Calculated properties

We ran DD-r2SCANH on BaSrAuP [F4̄3m, #216] and found that its theoretical direct gap E_g,dir is 1.362 eV.
We ran PBE0 on SrYAuSTe₂ [Cmcm, #63] (with the lattice vectors of SrLaAuSTe₂) and found that its theoretical direct gap E_g,dir is 2.207 eV.
We ran hybrid DFT (HSE06) on LiSnF₃ [R3m, #160] and found that its theoretical direct gap E_g,dir is 5.139 eV.
We ran evGW0@r2SCAN on Na₂Tl₃Br₅ [C2/m, #12] and found that its theoretical direct gap E_g,dir is 4.601 eV.
We ran rVV10 on InGa₂AlP₄ [Pmm2, #25] and found that its theoretical direct gap E_g,dir is 1.424 eV.
We ran DFT (r2SCAN) on In₂Ga₃AlAs₆ [P3m1, #156] and found that its theoretical direct gap E_g,dir is 0.504 eV.
We ran hybrid DFT (HSE06) on GaPSSe₃ [P1, #1] (biaxially strained by +1% in the (001) plane) and found that its theoretical direct gap E_g,dir is 2.940 eV.
When AgCdGaSe₃ [Cm, #8] is calculated with HSE12, the theoretical direct gap E_g,dir is 1.163 eV.
When sinoite (disilicon dinitride oxide) (biaxially strained by -1.5% in the (010) plane) is calculated with B3PW91, the theoretical direct gap E_g,dir is 7.274 eV.
In experiments on GaAl2N3 (alloy, P63mc), the band gap is 4.87 eV (film, optical transmittance and reflectance). When GaAl₂N₃ [Imm2, #44] (biaxially strained by -2% in the (001) plane) is calculated with DD-r2SCANH, the theoretical direct gap E_g,dir is 5.427 eV.
When SnSiS4 [I-4] (on the lattice of GeSiS4) is calculated with mTASK, the theoretical direct gap E_g,dir is 3.373 eV.
When In₃GaP₂Sb₂ [C2, #5] (biaxially strained by +3% in the (100) plane) is calculated with MN15 (remark: doubtful: the run may have ended in a false, metastable or unconverged electronic or spin state), the theoretical direct gap E_g,dir is 0.272 eV.
When Pb₆SiO₈ [F4̄3m, #216] (with the lattice vectors of Sn₆SiO₈) is calculated with hybrid DFT (HSE06), the theoretical direct gap E_g,dir is 3.184 eV and the median optical excitation energy is 6.689 eV.
We ran hybrid DFT (HSE06) on AuBC₄N₄ [P4̄3m, #215] and found that its theoretical direct gap E_g,dir is 5.473 eV.
When Pb₆HgTe₇ [I4/mmm, #139] is calculated with hybrid DFT (HSE06), the theoretical direct gap E_g,dir is 0.849 eV.
We ran hybrid DFT (HSE06) on YLuV₂O₈ [I4̄, #82] and found that its theoretical direct gap E_g,dir is 4.283 eV.
When unstrained WSnO4 (β, P213) is measured, the optical gap is 2.91 eV (powder, microcubes). We ran hybrid DFT (HSE06) on α-WSnO₄ (biaxially strained by +1.5% in the (001) plane) (remark: doubtful: two programs disagree under PBEsol) and found that its theoretical direct gap E_g,dir is 2.517 eV.
Experimentally, unstrained CaMoO4 (tetragonal scheelite, I41/a) has a band gap of 3.79 eV (powder, UV-vis diffuse reflectance). We ran MGGAC on scheelite-type CaMoO4 [I41/a] (-2% biaxial strain in the (001) plane) and found that its theoretical direct gap E_g,dir is 3.979 eV.
We ran r2SCAN+SOC on ordered Sn₀.₂₅Si₀.₇₅ [Pmn2₁, #31] (with the lattice vectors of GeSi₃) (remark: doubtful: the gap is so narrow that the bands may be crossed or inverted) and found that its theoretical direct gap E_g,dir is 0.116 eV.
When InGa₂P₃ [I4̄m2, #119] (biaxially strained by -1.5% in the (001) plane) is calculated with hybrid DFT (HSE06), the theoretical direct gap E_g,dir is 2.182 eV.
When BaBi₂ZrO₆ [R3̄, #148] is calculated with hybrid DFT (HSE06), the theoretical direct gap E_g,dir is 4.060 eV.
Experiment gives Mg0.25Zn0.75S (alloy, P63mc) a band gap of 3.95 eV (film, 300 K, optical transmission). We ran BLYP on ordered Mg₀.₂₅Zn₀.₇₅S [P3m1, #156] and found that its theoretical direct gap E_g,dir is 1.990 eV.
We ran vdW-DF2 on ordered Mg₀.₂Zn₀.₈Se [I4̄m2, #119] (-4.5% (001) biaxial strain, out-of-plane dimension fixed) and found that its theoretical direct gap E_g,dir is 1.189 eV.
When HfSnS₄ [P3m1, #156] (+1.5% (0001) biaxial strain, out-of-plane dimension fixed) is calculated with GW (G0W0 from HSE06), the theoretical direct gap E_g,dir is 3.024 eV.
When CdBe₂S₂Se [C222, #21] is calculated with GLLB-SC, the theoretical direct gap E_g,dir is 2.799 eV.
We ran DD-r2SCANH on LuSc₂Ga₂N₅ [R3̄m, #166] and found that its theoretical direct gap E_g,dir is 2.779 eV.
We ran DFT (LDA) on CsSrP [P4/nmm, #129] and found that its theoretical direct gap E_g,dir is 1.367 eV.
We ran mBEEF on RbK₂Cl₃ [P3̄m1, #164] and found that its theoretical direct gap E_g,dir is 5.983 eV.
When BN (hexagonal (layered), P63/mmc) is measured, the smallest direct gap is 6.42 eV (film, 300 K, photocurrent excitation spectroscopy). We ran BLYP on w-boron nitride [P6₃mc, #186] ([11̄00] axis strained uniaxially by +1.2%) and found that its theoretical direct gap E_g,dir is 8.108 eV.
When ScAgHfS₄ [Imma, #74] is calculated with TASK, the theoretical direct gap E_g,dir is 1.409 eV.
When Se (P3221) at ambient pressure is measured, the smallest direct gap is 1.95 eV (at an unstated temperature). When Se (elemental selenium) [C2/m, #12] (under 2 GPa pressure) is calculated with LC-ωPBE, the theoretical direct gap E_g,dir is 4.968 eV.
When Al₂Te₅ [Cmc2₁, #36] (biaxially strained by +2% in the (001) plane) is calculated with HSE06+D3, the theoretical direct gap E_g,dir is 1.747 eV, the strain energy is 3.725 meV/atom and the avg. in-plane stress (+ = tension) is 0.899 GPa.